First-principles data

[r2SCAN meta-GGA] Na2TeO4 [Pbcn, orthorhombic]: r2SCAN gap without the coupling = 2.78 eV
[r2SCAN meta-GGA] K3AgS2 [R-3c, rhombohedral]: r2SCAN gap without the coupling = 2.78 eV
[r2SCAN meta-GGA] Rb3Tl3SrBr8 [R-3m, rhombohedral]: r2SCAN gap without the coupling = 4.01 eV
[r2SCAN meta-GGA] Rb3Al2Bi3 [Cmcm]: r2SCAN gap without the coupling = 0.65 eV
[r2SCAN meta-GGA] C36H20N10O10Pb2 [P-1]: r2SCAN gap without the coupling = 2.71 eV
[r2SCAN meta-GGA] CsLi2TlBr6 [P1, triclinic]: r2SCAN gap without the coupling = 1.81 eV
[r2SCAN meta-GGA] Sr2GeS8O28 [P2_1/c, monoclinic]: r2SCAN gap without the coupling = 4.48 eV
[r2SCAN meta-GGA] RbK4H5 [C2/m]: r2SCAN gap without the coupling = 3.72 eV
[r2SCAN meta-GGA] NaBi2RhO6 [R3, rhombohedral]: r2SCAN gap without the coupling = 0.49 eV
[r2SCAN meta-GGA] KHg(CN)2I [Cmcm]: r2SCAN gap without the coupling = 2.95 eV
[r2SCAN meta-GGA] Li2BaPtCl8 [P-1, triclinic]: r2SCAN gap without the coupling = 1.67 eV
[r2SCAN meta-GGA] monoclinic Li2ZrO3: r2SCAN gap without the coupling = 4.47 eV; vs measured: smallest direct gap = 5.5 eV (powder, UV-vis diffuse reflectance)
[r2SCAN meta-GGA] Zr2ON2 [P1]: r2SCAN gap without the coupling = 2.06 eV
[r2SCAN meta-GGA] C18H12Br2 [P2_1/c, monoclinic]: r2SCAN gap without the coupling = 1.52 eV
[r2SCAN meta-GGA] Bi2B8O15 [P-1, triclinic]: r2SCAN gap without the coupling = 4.87 eV
[r2SCAN meta-GGA] Ba3NbAs3O [Pnma, orthorhombic]: r2SCAN gap without the coupling = 1.33 eV
[r2SCAN meta-GGA] BaZn2F6 [P-31m, trigonal]: r2SCAN gap without the coupling = 5.37 eV
[r2SCAN meta-GGA] CsScCl4 [Pbcn, orthorhombic]: r2SCAN gap without the coupling = 4.48 eV
[r2SCAN meta-GGA] C22H28Cd3N2O14P2 [P-1, triclinic]: r2SCAN gap without the coupling = 3.74 eV
[r2SCAN meta-GGA] C14H11Cl2N [P2_1, monoclinic]: r2SCAN gap without the coupling = 2.41 eV
[r2SCAN meta-GGA] C10H12Br4N2Pb [C2/m, monoclinic]: r2SCAN gap without the coupling = 0.73 eV
[r2SCAN meta-GGA] Fr2NbSCl5 [I4mm]: r2SCAN gap without the coupling = 2.22 eV
[r2SCAN meta-GGA] CsYSnCl6 [P312, trigonal]: r2SCAN gap without the coupling = 4.23 eV
[r2SCAN meta-GGA] Sr3LaTa3O12 [R3m, rhombohedral]: r2SCAN gap without the coupling = 3.83 eV